Simulation summary

1. Sn4Ti6Hf [R-3m]: r²SCAN atomic volume 19.4 Å³/atom
2. Fe2Ni8Ge [C2/m]: r²SCAN rigidity modulus 82 GPa, elastic modulus 218 GPa
3. Ga3CuAs2Te2 [Fmm2]: HSE06+D3 net magnetization 0.00 μ_B/atom
4. Au2CuPd8 [C2/m]: r²SCAN atomic volume 15.1 Å³/atom
5. CaPbSe2 [R-3m], neutral Pb vacancy: r²SCAN+rVV10 vacancy-induced Δμ_tot 0.00 Bohr magnetons
6. Ga2Y4N [I4/mmm]: r²SCAN+rVV10 atomic volume 23.1 Å³/atom
7. Tl2Cu2SnS4 [Ibam]: HSEsol calculated smallest direct band-gap energy Eg,dir 1.62 eV, calculated fundamental gap including spin–orbit effects 0.85 eV, density 6.51 g/cm³, energy relative to competing phases 19 meV atom⁻¹ [experiment: band gap = 1.4 eV (powder)]
8. Sn12FePb3Te16 [R3m], (01-12) slab: r²SCAN+rVV10 surface energy per unit area 0.44 J m⁻²
9. MoV3O6 [R3]: r²SCANh calculated energy gap 1.15 eV
10. Mn6Co5Ge [Imm2]: r²SCAN atomic volume 12.0 Å³/atom
11. La2BiN [P4/nmm], (001) surface: RPBE ΔE_H (RPBE) 0.68 eV
12. FeIn3 [P42/mnm], (111) surface, no spin: LDA (remark: may be polar) surface energy per unit area 1.14 J m⁻²
13. Sr2DyRuO6 [C2/m], (11-1) surface: r²SCAN+rVV10 (remark: from the mean of two faces 1.0 eV apart; about 1.5 eV more on a face of like energy; 4f levels left out) electron affinity χ from a semilocal functional 3.18 eV, ionization energy (IE) calculated with a semilocal XC functional 4.25 eV
14. GaTa4Si [P4/mcc], (201) slab: r²SCAN E_vac − EF 3.99 eV
15. Hf7CrZn16O32 [C2/m]: r²SCANh density 6.81 g/cm³, energy relative to competing phases 83 meV atom⁻¹
16. V3TiC [Pnma]: r²SCAN formation energy per atom -0.34 eV/atom